When a two-dimensional crystal of BiSbS3 (cell parameters taken from BiSbSe3) is calculated with GGA-PBE (remark: without LO-TO splitting), the ω_max(Γ) is 243 cm-1.

When ordered K0.8Na0.2Cl (I4/m, #87) (at 8 gigapascals) is calculated with GGA-PBE (remark: without LO-TO splitting), the ω_max(Γ) is 250 cm-1.

When SnPb3TeSe3 (Cm, #8) is calculated with GGA-PBE (remark: without LO-TO splitting), the ω_max(Γ) is 110 cm-1.

When NaI (Fm-3m, #225) is calculated with GGA-PBEsol (remark: without LO-TO splitting), the ω_max(Γ) is 119 cm-1. In experiments on NaI (Fm-3m), the highest zone-centre phonon is 115 cm⁻¹ (film, far-infrared transmission).

We ran LDA on RuNi2Ge6 (P-3m1, #164) (remark: without LO-TO splitting) and found that its ω_max(Γ) is 232 cm-1.

When ordered Ta0.5Nb1.5CN (I4/mmm, #139) (-1.5% (001) biaxial strain) is calculated with GGA-PBEsol (remark: without LO-TO splitting), the ω_max(Γ) is 642 cm-1.

We ran PET-OMat-S (machine-learned potential) on Ag5In (Pmm2, #25) (remark: without LO-TO splitting) and found that its ω_max(Γ) is 156 cm-1.

When ordered Ga0.25Al0.75Sb0.5As0.5 (Pm, #6) is calculated with r²SCAN (remark: without LO-TO splitting), the ω_max(Γ) is 353 cm-1.

When Ba2ZrSnO6 (P4/mmm) is calculated with PET-OMat-S+D3(BJ) (machine-learned potential) (remark: without LO-TO splitting), the ω_max(Γ) is 691 cm-1.

We ran MACE-MPA-0 (machine-learned potential) on TiWTe8 (P422) (remark: without LO-TO splitting) and found that its ω_max(Γ) is 189 cm-1.

We ran PET-OMat-S (machine-learned potential) on ordered Hg0.5Mg0.5S0.75Se0.25 (P3m1, #156) (remark: without LO-TO splitting) and found that its ω_max(Γ) is 353 cm-1.

When wurtzite ZnO (-0.8% (0001) biaxial strain) is calculated with SevenNet-l3i5+D3(BJ) (machine-learned potential) (remark: without LO-TO splitting), the ω_max(Γ) is 535 cm-1. In experiments on unstrained ZnO (P63mc), the highest zone-centre phonon is 551.7 cm⁻¹ (single crystal, 10 K, inelastic neutron scattering).

We ran rev-vdW-DF2 on TiSiC2 (P-6m2) (remark: without LO-TO splitting) and found that its ω_max(Γ) is 783 cm-1.

We ran GGA-PBE on L21 TiCo2Sn (remark: without LO-TO splitting) and found that its ω_max(Γ) is 218 cm-1.

When hexagonal La2O3 (P-3m1) (+1.5% biaxial strain in the (0001) plane) is calculated with revPBE (remark: without LO-TO splitting), the ω_max(Γ) is 418 cm-1. Measurements on unstrained La2O3 (P-3m1) find a highest zone-centre phonon of 408 cm⁻¹ (single crystal, Raman spectroscopy).

We ran LDA on CdI2-type MgCl2 (+1% (0001) biaxial strain) (remark: without LO-TO splitting) and found that its ω_max(Γ) is 347 cm-1.

When NaAuSe (P63/mmc) is calculated with PET-MAD-S 1.6 (machine-learned potential) (remark: without LO-TO splitting), the ω_max(Γ) is 162 cm-1.

When PbAs2Se2Te2 (R-3m) is calculated with r2SCAN+rVV10 (remark: without LO-TO splitting), the ω_max(Γ) is 214 cm-1.

We ran rev-vdW-DF2 on MoZrSe4 (P-6m2) (+2% biaxial strain in the (0001) plane, other dimensions held) (remark: without LO-TO splitting) and found that its ω_max(Γ) is 288 cm-1.

We ran PBEsol+U on a two-dimensional crystal of VS2 (+2% equibiaxial in-plane strain) (remark: without LO-TO splitting) and found that its ω_max(Γ) is 442 cm-1.

We ran PET-OMAD-S (machine-learned potential) on PbSnSeTe (R3m, #160) (at 2 gigapascals) (remark: without LO-TO splitting) and found that its ω_max(Γ) is 129 cm-1.

We ran MACE-MPA-0 (machine-learned potential) on HfCrTiN3 (P3m1, #156) (remark: not the ground state; without LO-TO splitting) and found that its ω_max(Γ) is 481 cm-1.

When NaBiTi2O6 (R3) is calculated with GGA-PBE (remark: without LO-TO splitting), the ω_max(Γ) is 775 cm-1.

We ran GGA-PBEsol on cubic ZrO2 (Fm-3m, #225) (at 12 gigapascals) (remark: without LO-TO splitting) and found that its ω_max(Γ) is 609 cm-1. Experimentally, ZrO2 (monoclinic, P21/c) at ambient pressure has a highest zone-centre phonon of 753 cm⁻¹ (powder, Raman spectroscopy).